Computed values

[PBEsol] ordered Ta0.5Nb0.5Al3 in C2/m, No. 12, tin dopant on an aluminum site (site 3 of 7), 4.17% Sn doping: lattice constant a = 14.36 Å, lattice parameter b = 3.845 Å, unit-cell edge length c = 9.384 Å, ⟨d⟩ from the doped site to its 12 NNs = 2.879 Å, volumetric strain based on volume per atom = 1.248 %
[PBE] MoW2 in Cmme, No. 67, (110) facet, slab thickness = 6.4 Å: work function = 4.27 eV
[PBE] ordered Si0.5Ge0.25Sn0.25 in R3m, No. 160, neutral tin interstitial, supercell size: 52 atoms: electronic DOS in a window of about ±0.4 eV centered on the Fermi energy = 0.137 states/eV per atom
[LDA] ScInN2 in P2/m, C substituting for N (site 3 of 4), 1 in 12 (remark: doubtful: it includes the strain energy of another functional's geometry): energy of substitution = 3.96 eV
[PET-OMat-S (machine-learned potential)] ordered Hf0.2Ti0.8N in C2/m, No. 12, neutral titanium-site vacancy (site 2 of 2), 30 atoms per supercell, pure elements as reference: defect formation energy = 3.00 eV
[HSE06] cubic TiSrO3 in Pm-3m, No. 221: computed band gap = 3.19 eV [observed: band gap 3.25 eV (perovskite, ellipsometry)]
[PBE] TaNb2N3 in Amm2: cell volume per atom = 10.9 Å^3/atom
[PBEsol] Fe2PtCo in Pmmm, (110) surface, 6.3 Å film: net magnetization = 2.00 μ_B/atom
[PBE] ordered AlP0.8As0.2 in R3m, No. 160: bulk modulus = 79 GPa
[PET-OMAD-S (machine-learned potential)] Ca2As5P in Cm: ΔHf = -0.59 eV per atom
[vdW-DF2] Pt2Si in P-62m, No. 189: computed band gap = 0.00 eV
[PBE] AlCo in P4/mmm, No. 123, germanium dopant on an aluminum site, -0.5% (001) epitaxial strain, dopant fraction 1/16: lattice constant a = 2.837 Å, unit-cell edge length c = 2.876 Å, ⟨d⟩ from the doped site to its 8 NNs = 2.446 Å, volumetric strain based on volume per atom = 0.378 %
[LDA] ScCoSi in Pnma, (010) surface, 5.9 Å film: E_surf = 2.42 J/m²
[HSE06] TaNbP2 in Pc (remark: doubtful: it includes the strain energy of another functional's geometry): excess enthalpy over a mechanical mixture of I41md NbP and I41md TaP = -1.937 meV/atom
[PBE] MnP-type NiSi: electronic DOS in a window of about ±0.2 eV centered on the Fermi energy = 0.265 states/eV per atom
[PBEsol] cuprite Cu2O, (111) facet, slab thickness = 9.8 Å: avg. NN distance rNN = 1.829 Å, distance between the top and bottom atomic planes of the slab = 8.641 Å, closest atom–atom distance = 1.807 Å
[SevenNet-0 (machine-learned potential)] RuNiSi4 in P4/mmm, neutral Ni vacancy, 24-atom cell, from the pure elements: defect formation energy = 1.71 eV
[r2SCAN] SrCu2As2 in P-3m1: electronic DOS in a window of about ±0.4 eV centered on the Fermi energy = 0.621 states/eV per atom
[PBE] Nb in Im-3m, No. 229, (110) facet, slab thickness = 7.0 Å: E_surf = 2.09 J/m² [observed: Nb (Im-3m): mean surface energy 2.1 J/m² (high temperature, printed temperature unit doubtful)]
[PET-MAD-S 1.6 (machine-learned potential)] VGe2Sb in R3m: lowest Γ-point phonon frequency excluding acoustic modes (imaginary reported as negative) = 79.59 cm^-1
[PBE+D3(BJ)] HfSn3S8 in C2/m, sheet, 1 layer: ΔHf = -0.73 eV per atom
[PW91] PdCo3Si8 in Cmmm, neutral Si vacancy (next to 4 Co and 6 Si), 24-atom cell: electronic DOS in a window of about ±0.4 eV centered on the Fermi energy = 0.374 states/eV per atom
[vdW-DF-cx] Pd4S in P-421c, No. 114: electronic DOS in a window of about ±0.2 eV centered on the Fermi energy = 0.542 states/eV per atom
[PBEsol] GdYN2 in P4/mmm: net magnetization = 1.75 μ_B/atom